- rhombohedral antimony arsenide (SbAs) (#160): DFT (LDA) volume 24.5 Å³/atom [lab value: SbAs (R-3m): volume = 25.35 Å³/atom (diffraction)]
- triclinic Ir8InCu8Sr15O48 (#1): r2SCAN+U volume 12.3 Å³/atom
- cubic Ga4GeS4 (#205): DFT (r2SCAN) volume 21.2 Å³/atom
- orthorhombic Sc5Sb2 (#63): r2SCAN+rVV10 volume 23.2 Å³/atom
- Ti2TaC2 (C2/c): DFT (LDA) volume 11.9 Å³/atom
- tetragonal Sn8Cd4Be3FeP16 (#82): DFT (r2SCAN) volume 22.9 Å³/atom
- ZnSe (Fm-3m): r2SCAN+rVV10 volume 18.5 Å³/atom [lab value: ZnSe (F-43m): volume = 22.76 Å³/atom (diffraction)]
- tetragonal Mn2Ta3 (#123): DFT (r2SCAN) volume 14.9 Å³/atom
- tetragonal W3Si4 (#139): DFT (r2SCAN) volume 13.7 Å³/atom
- rhombohedral Al2Zr4S (#166): DFT (r2SCAN) volume 20.8 Å³/atom
- hexagonal TaInSe2 (#187): DFT (r2SCAN) volume 23.9 Å³/atom
- triclinic BiFe7P8O32 (#1): r2SCAN+U volume 15.4 Å³/atom
- rhombohedral La4Te3S (#166): DFT (r2SCAN) volume 31.9 Å³/atom
- K4As2Se5 (P21/c): DFT (r2SCAN) volume 32.9 Å³/atom
- Ba3Ga3TaSi2O14 (P321): hybrid DFT (HSE06) volume 14.3 Å³/atom [lab value: volume = 14.17 Å³/atom (298 K, diffraction)]
- cubic ZnTlF3 (#221): hybrid DFT (HSE06) volume 14.4 Å³/atom
- Hf2Rh6H (Fm-3m): DFT (r2SCAN) volume 13.5 Å³/atom
- triclinic WIn7Mg16Cu8Se32 (#1): r2SCAN+rVV10 volume 25.0 Å³/atom
- orthorhombic SnMgPbO3 (#62), ISPIN = 1: DFT (r2SCAN) volume 17.6 Å³/atom
- spinel Ni3O4: DFT (r2SCAN) volume 9.5 Å³/atom
- rhombohedral Sn7CuPb24Te32 (#160): r2SCAN+rVV10 volume 33.7 Å³/atom
- tetragonal Sn3PtK (#107): DFT (r2SCAN) volume 26.9 Å³/atom
- orthorhombic Sc3YP4 (#65): r2SCAN+rVV10 volume 19.7 Å³/atom
- triclinic MoLiO2 (#2): DFT (r2SCAN) volume 9.2 Å³/atom
- tetragonal perovskite strontium stannate: r2SCAN+rVV10 volume 13.2 Å³/atom [lab value: SrSnO3 (Pnma): volume = 13.07 Å³/atom (diffraction)]
- monoclinic PtNd2Si2 (#12): DFT (r2SCAN) volume 22.6 Å³/atom
- cubic GaPdBa (#198): DFT (r2SCAN) volume 27.3 Å³/atom
- tetragonal Ti2LaBaO6 (#123): DFT (r2SCAN) volume 12.5 Å³/atom
- rhombohedral Ta3Al5La2Sr6O24 (#166): hybrid DFT (HSE06) volume 11.5 Å³/atom
- rhombohedral Th3AsN3 (#160): r2SCAN+rVV10 volume 19.4 Å³/atom
- hexagonal NiSc2Si3 (#191): DFT (r2SCAN) volume 16.2 Å³/atom
- trigonal Ni2CaLiAs2 (#164): DFT (r2SCAN) volume 15.8 Å³/atom